Calculated properties

According to rev-vdW-DF2, Tl2ReNCl4 (space group No. 99) has a total magnetic moment per atom of 0.00 μB/atom. According to r2SCAN+rVV10, for the best-conducting or the mean polarisation, sodium yttrium selenide (NaY4Se5) (space group No. 166) has an energy ħω_pl of the lowest plasma resonance (highest-conductivity or mean polarisation) of 2.07 eV. According to r2SCAN+rVV10, AgBrCl (space group No. 139) has a total magnetic moment per atom of 0.00 μB/atom. According to r²SCAN, cubic ReO3 (space group Pm-3m) has an electrical resistivity due to phonon scattering at 300 K in the direction of highest conductivity, calculated with r²SCAN of 5.96 micro-ohm cm, a resistivity anisotropy ρ_max/ρ_min (r2SCAN) of 1, a phonon-limited resistivity at 77 K from the Ziman formula (r2SCAN) of 0.34 micro-ohm cm, a temperature coefficient of the phonon-limited resistivity at 300 K in r2SCAN of 0.56 % per K, an electron momentum relaxation time at 300 K (Drude model) of 23.8 fs and a r2SCAN plasma frequency of 5.88 eV. Experiment gives ReO3 (Pm-3m) a plasma energy of 5.5 eV (by Drude analysis of optical data, on a bulk sample). According to r2SCAN+rVV10, cesium tin oxide (Cs2SnO3) (space group No. 63) has a calculated density of 5.73 g cm⁻³, a ΔE vs. competing phases of -74 meV atom⁻¹ and a cohesive energy Ec of 4.10 eV/atom. According to time-dependent LDA, scandium molybdenum boride (ScMo3B4) (space group No. 38) has a TDDFT principal electron energy-loss peak position of 23.6 eV. According to r²SCAN, La3PCl3 (space group No. 221) has an E_f of -2.17 eV/atom. According to r2SCAN+rVV10, MgAsSe2I (space group No. 12) has a calculated density of 4.87 g cm⁻³, a ΔE vs. competing phases of 23 meV atom⁻¹ and a cohesive energy Ec of 3.05 eV/atom. According to PBEsol, the Li-Mg-Cd-In compound LiMgCdIn (space group No. 216) has a total magnetic moment per atom of 0.00 μB/atom. According to r2SCAN+rVV10, the Na-Au-Bi compound NaAu2Bi (space group No. 191) has a calculated band gap of 0.00 eV. At the r²SCAN level, the K-Pd-Bi compound KPd3Bi2 (space group No. 191) shows a V/N of 24.1 Å^3/atom. According to r²SCAN, TiCo2Rh (space group P4/mmm) (no spin) has a calculated band gap of 0.00 eV. At the r²SCAN level, Sr2CuO2Cl (space group No. 166) shows a V/N of 21.3 Å^3/atom. In experiments on Sr2CuO2Cl (P3121), the volume is 21.34 Å³/atom (diffraction). According to r2SCAN, of the electrons alone, at long wavelengths, francium lanthanum oxide (FrLaO2) (space group No. 122) has a refractive index of 1.847 and a birefringence of 0.043. According to PBEsol, yttrium aluminum germanide (YAlGe) (space group No. 63) has a square-wire resistivity ρ (w = 8 nm, T = 300 K) of 31.3 micro-ohm cm. According to r2SCAN, of the electrons alone, at long wavelengths, PbTeO3 (space group No. 14) has a refractive index of 2.131 and a birefringence of 0.133. In the lab, PbTeO3 (plumbotellurite, α, orthorhombic) shows a refractive index of 2.23 (at 589 nm). At the HSE06 level, BaB2O2(OH)2 (space group No. 12) shows a calculated smallest direct gap of 4.90 eV. According to PBE, Na2Ge2AsP (space group No. 160) has a calculated density of 3.50 g cm⁻³, a ΔE vs. competing phases of 16 meV atom⁻¹ and a cohesive energy Ec of 2.95 eV/atom. At the r2SCAN+rVV10 level, In2BN (space group No. 28) shows an E_f of -0.63 eV/atom. At the r2SCAN with the coupling to phonons level, lithium mercury niobium oxide (Li3Hg3Nb2O4) (space group No. 164) shows a r2SCAN Sommerfeld coefficient of 2.72 mJ/(mol K²). At the HSE06 level, NaBO2 (space group No. 167) shows a calculated band gap of 6.04 eV. According to r²SCAN, GdScIr2H4 (space group Amm2) has a calculated band gap of 0.00 eV. At the r²SCAN level, TiRuH3 (space group Cmcm) (element: Ti) shows an avg. screening shift (Ti 2p3/2) of -0.19 eV. According to HSE06+D3, NH4GaHBr3 (space group P213) has a calculated band gap of 5.95 eV. According to the Bethe-Salpeter equation (on r2SCAN's bands), rubidium scandium chloride (RbScCl4) (space group No. 63) has a first bright exciton's total oscillator strength of 0.24 per nm³, an E(S1) − E(T1) of 93.6 meV, a S1 exciton binding energy (BSE) of 1.219 eV and an E(first bright exciton) − E(S1) of 180 meV. At the HSE06 level, TlWSbO6 (space group No. 46) shows a calculated band gap of 4.17 eV. According to r2SCAN+rVV10, the Ti-Cu compound Ti2Cu (space group No. 140) has a calculated band gap of 0.00 eV. According to r²SCAN, Sc3TcAg2 (space group P4/mmm) has a phonon-limited electrical resistivity at 300 K in the lowest-resistivity direction of 15.32 micro-ohm cm, a ratio of the resistivity along the least conductive direction to that along the most conductive of 1.61, a phonon-limited resistivity at 77 K from the Ziman formula (r2SCAN) of 3.52 micro-ohm cm, a temperature coefficient of the phonon-limited resistivity at 300 K in r2SCAN of 0.357 % per K, a r2SCAN Drude scattering time τ at 300 K of 9.6 fs and a r2SCAN plasma frequency of 5.00 eV. At the PBEsol, Reuss's bound at 300 K level, Ga3Al4Si3As6 (space group No. 160) shows a PBEsol-calculated K_Reuss at 300 K of 71.2 GPa. At the r2SCAN+rVV10 level, the Th-Sc-Tl-In compound ThScTl5In (space group No. 71) shows a total magnetic moment per atom of 0.00 μB/atom. According to r²SCAN, bromargyrite (AgBr) has a total magnetic moment per atom of 0.00 μB/atom. At the r2SCAN+rVV10 level, the Rb-Pd-Bi compound RbPd2Bi2 (space group No. 139) shows a calculated density of 8.63 g cm⁻³, a cohesive energy Ec of 3.29 eV/atom and an electronic DOS g(EF) of 0.517 per eV per atom.